Calculated properties

m-gallium(II) telluride, 2D slab, 2 layers thick; PBE+D3(BJ); computed lowest direct bandgap: 1.288 eV; vs experimental value: GaTe (C2/m): band gap 1.67 eV (nanostructure, 4 layers, room-temperature photoluminescence peak)
CuNiCoRu (I-4m2, tetragonal); DFT (PBEsol); density of electronic states g(E) within roughly 0.2 eV on either side of the Fermi level: 1.390 states/eV per atom; average Fermi velocity: 2.079 10⁵ m/s
Al3In3P3SbAs2 (Pm, monoclinic); r2SCAN meta-GGA; Voigt–Reuss–Hill shear modulus: 36.64 GPa; Hill-averaged Young's modulus: 93.08 GPa; Γ-point frequency of the computational cell's topmost phonon branch: 412.4 1/cm; mixing energy relative to InAlPAs and InAlPSb in the Pmm2 structure: 6.492 meV/atom; Poisson's ratio νH in the Hill approximation: 0.270; Vickers hardness HV from an empirical formula: 5.533 GPa
K4AgAuP2 (C2/m); DFT (PBEsol); transverse wave speed cT in a polycrystalline solid: 1.777 km s⁻¹; θD from elastic constants: 196.1 K
MoHfC2 (P-3m1, trigonal), niobium-for-hafnium substitution, site fraction 1/9; r2SCAN meta-GGA; density of electronic states g(E) within roughly 0.4 eV on either side of the Fermi level: 0.385 states/eV per atom
BiSb3Se2Te4 (R3m, rhombohedral), tin-for-antimony substitution (site 1 of 3), Sn doping level: 11.1%; DFT-LDA (remark: doubtful); net magnetic moment of the simulation cell (spin only): 0.000 Bohr magnetons; highest spin moment of any atom: 0.000 Bohr magnetons
AlGa3In2As6 (P3m1, trigonal), germanium-for-aluminum substitution, site fraction 1/4; r2SCAN meta-GGA (remark: doubtful: the moment doesn't fit the electron count, so bands are partly filled on this k-mesh); net magnetic moment of the simulation cell (spin only): 0.556 Bohr magnetons; highest spin moment of any atom: 0.081 Bohr magnetons
niobium disulphide (NbS2), neutral sulfur-site vacancy in a sheet, 36-atom cell, S-rich growth conditions; r2SCAN meta-GGA; formation enthalpy: 1.7 eV
W2Se3Te (Cm), V substituting for W (site 1 of 3), 1 in 8; rVV10; a-axis length: 6.830 angstrom; unit-cell parameter b: 26.91 angstrom; lattice parameter c: 3.422 angstrom; average bond length at the dopant site (6 nearest neighbors): 2.538 angstrom; change in average atomic volume: -0.458 %
FeB-type PtY (Pnma, orthorhombic); DFT (PBEsol); formation energy from the elements: -1.2 eV atom⁻¹; vs experimental value: formation enthalpy -208 kJ/mol (powder, direct synthesis calorimetry at 1473 K)
BaAgAs (P63/mmc), (11-20) surface, 9.0 Å film; r2SCAN meta-GGA; computed electronic band gap: 0.7 eV
magnesium metatitanate (MgTiO3), 2D slab; HSE06 hybrid DFT; ionization potential (IP): 6.2 eV